Calculated properties

Task: estimate the DFT-r2SCAN result for NiPt6Zn2 (I4/mmm).
Answer: elastic shear modulus 81 GPa and modulus of elasticity in tension 216 GPa

Q: What does r2SCAN+rVV10 give for Sn4Ge4Cl3F13 (P1, No. 1)?
A: The V/N is 18.3 Å3/atom.

Q: What does DFT-r2SCAN give for Pd4MgCaNa4 (Cmmm, No. 65)?
A: The V/N is 21.6 Å3/atom.

Task: estimate the r2SCAN+U result for Ni8La15SrO32 (Cm, No. 8) (remark: the magnetic order is undecided).
Answer: site magnetic moment (max.) 1.60 μ_B, Js 0.11 T, modulus of the electron spin polarization P(EF) 68 % and energy by which FM order is favored over the best competing order -23 meV per magnetic atom

Q: What does DFT-r2SCAN give for W7In8Se22 (P-6, No. 174)?
A: The ΔHf is -0.60 eV atom⁻¹.

Q: What does DFT-r2SCAN give for a H_i center in T2-Al2MgC2?
A: The H binding energy (one added atom) is -2.10 eV, the partial atomic volume of a single added H atom is 4.2 Å^3 and the total magnetic moment of the cell with one extra H atom relative to the pristine cell is 0.00 μ_B.

Q: What does r2SCAN+U+rVV10 give for the (0001) surface of Ta2MoO6 (P-31m) (remark: may be polar)?
A: The E_surf is 1.19 J/m^2.

Q: What does GW (G0W0 from r2SCAN) give for AuTlS2 (P4/mbm, No. 127) (start: r²SCAN)?
A: The theoretical band gap Eg is 0.98 eV.

Task: estimate the r2SCAN+U+rVV10 result for TlNi2GeO7As (R-3, No. 148).
Answer: net magnetization 0.00 μ_B/atom

Q: What does r2SCAN+rVV10 give for an AlBiSr2O6(110) slab (P21/c, No. 14) (against: water) (remark: from the mean of two faces 1.9 eV apart; about 1.7 eV more on a face of like energy; a learned potential puts a cut that couldn't be used 0.31 J/m² lower)?
A: The ionisation energy I at the semilocal level is 5.27 eV and the electron affinity Eea calculated with a semilocal XC functional is 3.68 eV.

Q: What does DFT-r2SCAN give for CoCrB8 (P2/m, No. 10)?
A: The V/N is 7.3 Å3/atom.

Task: estimate the the study of a defect (r2SCAN, against HSE06's band edges) result for interstitial H in CuInI4 (I-4).
Answer: defect formation energy (DFE) with EF at the center of the band gap, under defect-favoring growth conditions 2.13 eV

Q: What does DFT-PBEsol give for Ni23Fe24Zr (Fmmm, No. 69)?
A: The site magnetic moment (max.) is 2.54 μ_B, the Js is 1.63 T, the modulus of the electron spin polarization P(EF) is 30 % and the energy by which FM order is favored over the best competing order is 57 meV per magnetic atom.

Q: What does RPBE give for an AlFeMn2(112) slab (Imm2, No. 44)?
A: The DFT-RPBE adsorption energy E_ads of N is -0.97 eV.

Q: What does r2SCAN+rVV10 give for a PbO2(0001) slab (P-3m1, No. 164)?
A: The ionisation energy I at the semilocal level is 8.16 eV and the electron affinity Eea calculated with a semilocal XC functional is 7.65 eV.

Q: What does DFT-r2SCAN give for Ti2SiB2 (P-6m2, No. 187)?
A: The net magnetization is 0.00 μ_B/atom.

Task: estimate the HSE06+D3 result for AlLiCs2As2 (Ibam, No. 72).
Answer: theoretical minimum direct band gap 2.19 eV, theoretical band gap in the presence of spin-orbit coupling 2.02 eV, density ρ 4.66 g/cm³ and energy relative to competing phases -58 meV/atom

Q: What does r2SCAN+U+V (U and V by linear response) give for Mo2O5 (Pmmn, No. 59) (element: Mo)?
A: The Eg (r2SCAN+U+V) is 2.43 eV.

Q: What does r2SCAN+rVV10 give for AlZnHgCuTe4 (Pc, No. 7)?
A: The V/N is 29.0 Å3/atom.

Task: estimate the DFT-r2SCAN result for tetragonal TiCaO3 perovskite.
Answer: net magnetization 0.00 μ_B/atom

Task: estimate the r2SCAN+rVV10 result for SrLi4Cs2Ge24P24 (P4/m, No. 83).
Answer: ΔHf -0.21 eV atom⁻¹

Q: What does r2SCAN+rVV10 give for a TlIn3O8H5F(010) slab (Pmn21, No. 31)?
A: The ionisation energy I at the semilocal level is 8.17 eV and the electron affinity Eea calculated with a semilocal XC functional is 6.76 eV.

Task: estimate the DD-r2SCANH with spin-orbit coupling result for LaBi2O4I (P4/mmm).
Answer: offset of the lowest direct gap above the band gap computed with DD-r²SCANH 0.23 eV

Q: What does DFT-r2SCAN give for OsPb2O6 (Fm-3m, No. 225)?
A: The density ρ is 9.38 g/cm³, the energy relative to competing phases is 149 meV/atom and the cohesive energy (E_coh) is 4.41 eV atom⁻¹.

Task: estimate the DFT-r2SCAN result for a ZnBe8Se9O37(010) slab (P1, No. 1) (remark: perhaps lowered by a distortion).
Answer: E_surf 0.77 J/m^2

Task: estimate the DFT-r2SCAN result for BeRuTi2 (P4/mmm, No. 123).
Answer: elastic shear modulus 103 GPa and modulus of elasticity in tension 258 GPa

Task: estimate the r2SCAN+rVV10 result for stannite-type SnZnCu2S4.
Answer: ΔHf -0.57 eV atom⁻¹
Experimentally, SnZnCu2S4 (I-4) has a formation enthalpy of -467.6 kJ/mol.

Task: estimate the r2SCAN, with faces that a learned potential relaxed and DFT didn't result for Ni3Mg2Li (P63/mmc, No. 194) (face: (0 0 1)).
Answer: formation energy of a 5 nm nanoparticle from MLIP-relaxed slabs (no DFT relaxation) 0.053 eV atom⁻¹

Q: What does r2SCAN+rVV10 give for Al8Cr7Se20 (R3m)?
A: The ΔHf is -0.87 eV atom⁻¹.

Task: estimate the vdW-DF-cx result for SbSeO3F3 (P-1, No. 2).
Answer: density ρ 4.05 g/cm³ and energy relative to competing phases -17 meV/atom

Task: estimate the DFT-r2SCAN result for Sn5Ni4CoZr3Sc2 (C2, No. 5).
Answer: density ρ 7.16 g/cm³, energy relative to competing phases 34 meV/atom, cohesive energy (E_coh) 4.93 eV atom⁻¹ and density of states at the Fermi level 0.43 per eV per atom

Q: What does RPBE give for a Hg5Pd3Y2Te2(001) slab (Amm2, No. 38) (slab: large)?
A: The DFT-RPBE adsorption energy E_ads of O is 2.55 eV, the ΔE_ads(OOH) at the RPBE level is 4.23 eV and the relative adsorption energy Ead(O) − Ead(OOH) at the RPBE level is -1.68 eV.